First-principles data

* MgTa3N [Cmcm]: MACE-MPA-0 (machine-learned potential) volume 15.7 A^3/atom
* Cr3C2 [Cmcm], -1.2% uniaxial strain along [010]: MACE-MPA-0 (machine-learned potential) volume 8.6 A^3/atom [measured: unstrained Cr3C2 (Pnma): volume 8.98 Å³/atom (diffraction)]
* Sn4InCa [Immm]: r²SCAN volume 28.1 A^3/atom
* ilmenite-type MgSnO3 [R-3]: WC volume 11.6 A^3/atom
* Al3Ir2Mn [P4/mmm], -2.4% isotropic strain within the (110) plane: r²SCAN (remark: doubtful) volume 13.1 A^3/atom
* ZnS [P3m1]: PBEsol volume 19.2 A^3/atom [measured: volume 19.78 Å³/atom (diffraction)]
* Ag2Al [Cmcm]: PET-OMAD-S (machine-learned potential) volume 16.0 A^3/atom
* Ru6Nb4Ta3 [R-3m]: PET-OMat-S (machine-learned potential) volume 16.4 A^3/atom